DFT results

Ba2CuSe3 in Pnma | DFT-r2SCAN | atomic volume: 29 Å³/atom
TaPt₂B in Pnma, No. 62 | DFT-r2SCAN | atomic volume: 14 Å³/atom
NiAlSb in F-43m, No. 216 | DFT-r2SCAN | atomic volume: 17 Å³/atom
CsPt₂In in C2/c, No. 15 | DFT-r2SCAN | atomic volume: 26 Å³/atom
Bi₂VTe₅ in P-1, No. 2 | r2SCAN+rVV10 | atomic volume: 32 Å³/atom
LiPaUO₆ in C2/m, No. 12 | DFT-r2SCAN | atomic volume: 12 Å³/atom
LaAu3C3 in P2/m | DFT-r2SCAN | atomic volume: 19 Å³/atom
α-NbO₂ | r2SCANh | atomic volume: 12 Å³/atom [expt.: volume = 11.69 Å³/atom (diffraction)]
SrLaFeTaO6 in Pc | r2SCAN+U | atomic volume: 13 Å³/atom
double perovskite Cs2AgInBr6 in Fm-3m | HSEsol | atomic volume: 33 Å³/atom
HgSn₂ in P6/mmm, No. 191, nonmagnetic calculation | DFT-r2SCAN | atomic volume: 27 Å³/atom
Bi₂SnO₄ in P4₂/mbc, No. 135 | r2SCAN+rVV10 | atomic volume: 16 Å³/atom
Sb₂Po₂Se in P-3m1, No. 164 | r2SCAN+D4 | atomic volume: 33 Å³/atom
CaB2H8 in Fddd | DFT-r2SCAN | atomic volume: 11 Å³/atom
ZnPdV₂O₆ in C2/m, No. 12 | r2SCAN+U | atomic volume: 12 Å³/atom
MnFeGa₂Rh₄O₁₂ in Pmm2, No. 25 | r2SCAN+U | atomic volume: 11 Å³/atom
layered perovskite Sr₂IrO₄ | DFT-r2SCAN | atomic volume: 14 Å³/atom [expt.: volume = 13.89 Å³/atom (diffraction)]
Mn₂GaSi in P4/mmm, No. 123 | DFT-r2SCAN | atomic volume: 13 Å³/atom
Mn₂Te₃ in P-31c, No. 163 | DFT-r2SCAN | atomic volume: 27 Å³/atom
Er₂LuC₂ in P-3m1, No. 164 | DFT-r2SCAN | atomic volume: 19 Å³/atom
ScSnSbS₅ in P6₃mc, No. 186 | r2SCAN+rVV10 | atomic volume: 24 Å³/atom
CaBe(CO₃)₂ in Pc, No. 7 | DFT-r2SCAN | atomic volume: 12 Å³/atom
MgGa₂O₂ in P2₁/m, No. 11 | DFT-r2SCAN | atomic volume: 13 Å³/atom
InSn2Te in P-3m1 | DFT-r2SCAN | atomic volume: 37 Å³/atom